Simulation summary

According to SevenNet-l3i5 (machine-learned potential), Pb3SSn2Te4 (C2/m, no. 12) has a volume of 32.4 Å³/atom.

According to PET-OMAD-S (machine-learned potential), Sr3Ag2Zn2P4 (P-3m1) has a volume of 21.5 Å³/atom.

At the GGA-PBEsol level, CoGaGe (Pnma) shows a volume of 14.4 Å³/atom.

At the GGA-PBEsol level, Br4Cl2CsLiTe (C2, no. 5) (at 2 GPa) shows a volume of 31.3 Å³/atom.

According to r²SCAN, Mo4Pt4Ru4TaW3 (Immm, no. 71) has a volume of 15.0 Å³/atom.

At the PET-OMat-S (machine-learned potential) level, CuV3Zr2 (R-3m, no. 166) shows a volume of 16.2 Å³/atom.

At the SevenNet-l3i5+D3(BJ) (machine-learned potential) level, LiNaO6Ta2 (R3, no. 146) (R3 order with 23% unlike pairs) shows a volume of 12.1 Å³/atom.

According to GGA-PBEsol, Ga3In2P5 (Cm, no. 8) has a volume of 22.1 Å³/atom.

According to HISS+SOC, AlPSSe3 (P1, no. 1) has a volume of 25.6 Å³/atom.

According to GGA-PBEsol, HfPbS3 (R3c, no. 161) has a volume of 23.3 Å³/atom. Experimentally, HfPbS3 (Pnma) has a volume of 23.40 Å³/atom (diffraction).

According to r²SCAN+D3(BJ), TiMo3Se6Te2 (Imm2) has a volume of 22.0 Å³/atom.

According to GGA-PBEsol, Cd4S3Se6TeZn6 (Pm, no. 6) has a volume of 24.2 Å³/atom.